DFT results

CrSb2 (001) in Pnnm, no. 58, slab thickness = 6.3 Å
functional: r²SCAN
remark: not the ground state; doubtful: it includes the strain energy of another functional's geometry
surface energy γ: 0.63 J m⁻²

Ge3Si2C in P3m1, no. 156, Bi substitutional on Ge (next to 3 Ge and 1 Si), 1 of 12 replaced
functional: PBEsol+D3(BJ)
mean density of states in a window of roughly ±0.4 eV centred on E_F: 0.177 states/eV per atom

chalcopyrite ZnGeAs2 in I-42d, no. 122, neutral Ge interstitial, 32-atom supercell, elemental reference states
functional: PET-OMAD-S+D3(BJ) (machine-learned potential)
formation enthalpy: 2.48 eV

La2Zn6SnGe2 in Amm2, no. 38
functional: GGA-PBEsol
mean atomic volume: 19.5 Å3/atom

Ni2AsI in P-6m2, no. 187
functional: LDA
C13: 91.12 GPa
C33: 104.5 GPa
C44: 20.59 GPa
Voigt-Reuss-Hill Poisson ratio ν_VRH: 0.403
longitudinal sound velocity v_l (polycrystalline): 4.137 km s⁻¹
transverse sound velocity v_t of the polycrystalline aggregate: 1.671 km s⁻¹

PbGe2Si3C6 in P31m, no. 157
functional: LAK
harmonic mean of the directional hole effective masses: 0.491 m_0

GeSe, 2D slab
functional: HSE06@PBE
valence band maximum below the vacuum level: 4.87 eV

Ti5Ge3 in P63/mcm, neutral Ti vacancy (8-fold site), 32-atom cell
functional: GGA-PBEsol
mean density of states in a window of roughly ±0.4 eV centred on E_F: 0.775 states/eV per atom

Cd2SSe in P3m1, no. 156
functional: PBE+D3
calculated widest band gap in the vicinity of the Fermi level: 0.683 eV
calculated gap between the highest occupied and lowest unoccupied levels: 0.683 eV

Pt5Pd2NiSi8 in Pm, Ga substituting for Si (site 1 of 8), 6.25% Ga
functional: GGA-PBE
mean density of states in a window of roughly ±0.4 eV centred on E_F: 0.257 states/eV per atom

NbTi3Si4 in Pmmm, neutral Ti vacancy (site 3 of 3), 32-atom cell
functional: GGA-PBEsol
mean density of states in a window of roughly ±0.4 eV centred on E_F: 0.632 states/eV per atom

3C-SiC in F-43m, no. 216
functional: GGA-PBE
mean atomic volume: 10.5 Å3/atom
experiment: volume 10.35 Å³/atom (diffraction)

Al2TaNbO8 in Cm, no. 8
functional: MACE-MPA-0 (machine-learned potential)
compression modulus: 167 GPa

Al4TeSeS2 in P3m1, no. 156, Zn substitutional on Al (site 3 of 4), 1 of 16 replaced
functional: LDA
remark: doubtful
total spin magnetic moment of the cell: 0.000 μ_B
maximum site-projected spin moment: 0.000 μ_B

Sr4HfZrTi2O12 in I4/mmm, no. 139
functional: LDA
electron band mass: 0.62 m_0

FeCo2 (11-20) in P-6m2, no. 187, slab thickness = 7.3 Å
functional: r²SCAN
work function Φ: 4.26 eV

InGaTe2 in R-3m, no. 166, As substitutional on Te, 12.5% As doping
functional: r²SCAN
mean density of states in a window of roughly ±0.4 eV centred on E_F: 0.338 states/eV per atom

Co3NiB2 in Cmmm, no. 65, Ga substitutional on Co (site 3 of 3), 1 of 18 replaced
functional: GGA-PBEsol
substitution energy: 0.13 eV

Ta2AsP in Imm2
functional: r²SCAN
mean density of states in a window of roughly ±0.2 eV centred on E_F: 0.116 states/eV per atom

In2Ga3AlN6 in P3m1, Se substituting for N (site 3 of 6), 1 in 24
functional: MACE-MPA-0 (machine-learned potential)
substitution energy: 1.34 eV

AgInTe2 (11-20) in R3m, no. 160, slab thickness = 4.7 Å
functional: LDA
electron affinity (EA): 4.11 eV

Mg2AsH in P4/mmm, no. 123, Se substitutional on As, 1 of 8 replaced
functional: GGA-PBE
remark: doubtful: it includes the strain energy of another functional's geometry
substitution energy: -0.86 eV

YIn2Ga9N12 in P1
functional: GGA-PBE
electron band mass: 0.13 m_0

WMo2SnTe8 in Pm, no. 6, P substitutional on Te (site 8 of 8), 1 of 16 replaced
functional: r2SCAN+D3(BJ)
substitution energy: 0.38 eV